Simulation summary

Crystal, Space group, Case, measured, Method, Cell volume per atom [Å^3/atom]
CdZnO2, R3m, +1% uniaxial strain along [0001], -, DFT-PBE, 14.6
C4CoSc3, #71, +2% biaxial strain in the (001) plane, "unstrained C4CoSc3 (Immm): volume 11.11 Å³/atom (293 K, diffraction)", DFT-PBE, 11.4
YSc2AlN4, P2/m, -, -, r2SCAN+rVV10, 11.6
cubic HfO2, Fm-3m, at 8 GPa, HfO2 (Fm-3m) at ambient pressure: volume 11.15 Å³/atom (diffraction), MACE-MPA-0 (machine-learned potential), 10.6
HfTi2SiO8, Pmmm, at 7.5 GPa, -, DFT-PBEsol, 10.0
CoCuSbP, P3m1, +2% biaxial strain in the (11-20) plane, -, DFT (LDA), 15.4
O4TaW, #65, at 5 GPa, -, DFT-PBEsol, 11.1
Heusler Ga2IrLi, -, -, volume 13.53 Å³/atom (diffraction), DFT (LDA), 13.3